Computed values

According to LDA+U+SOC, WMn3O6 (R-3) (uniaxially strained by -1.5% along [11-20]) (remark: not the ground state) has a largest local magnetic moment (spin contribution) of 4.555 μ_B and a maximum absolute local orbital moment of 0.019 μ_B. When unstrained WMn3O6 (Ni3TeO6-type, R3) is measured, the ordered moment is 4.2 μB (for Mn, 5 K, neutron powder diffraction).

According to HSE03, Cu4P6N12O (I-43m) has a largest local magnetic moment (spin contribution) of 0.546 μ_B.

According to vdW-DF-C09, VTiRb4F10 (C2/m) has a largest local magnetic moment (spin contribution) of 2.093 μ_B.

At the HSE03 level, FeP (iron monophosphide) (I4/mmm) shows a largest local magnetic moment (spin contribution) of 2.775 μ_B. Measurements on FeP (MnP type, Pnma) find an ordered moment of 0.41 μB (for Fe, double-helix order).

According to N12-SX, OsCsBr6 (R-3m) (at p = 4 GPa) has a largest local magnetic moment (spin contribution) of 2.122 μ_B.

According to DFT-LDA, alpha-O (C2/m) (+2% uniaxial strain along [010]) has a largest local magnetic moment (spin contribution) of 1.000 μ_B.

According to SCAN+rVV10, CrNa6S4 (P6_3mc) (magnetic ordering: ferromagnetic) has a largest local magnetic moment (spin contribution) of 3.544 μ_B.

At the LMBJ level, BiOsCa2O6 (R-3) ((0001) in-plane biaxial strain of -2%) shows a largest local magnetic moment (spin contribution) of 2.446 μ_B.

According to DFT-LDA, MnRb2CsO4 (I-42m) has a largest local magnetic moment (spin contribution) of 1.530 μ_B.

At the HSE06 hybrid DFT level, MoNbF6 (Fm-3m) shows a largest local magnetic moment (spin contribution) of 2.473 μ_B.

According to DFT (PBEsol), Y3CoGaS7 (P63) (spins alternating (0001) planes) has a largest local magnetic moment (spin contribution) of 1.280 μ_B and an energy relative to the ferromagnetically initialized state of -7.86 meV per Co atom.

At the r2SCAN meta-GGA level, Ti2NaCl6 (P-31m) shows a largest local magnetic moment (spin contribution) of 1.248 μ_B.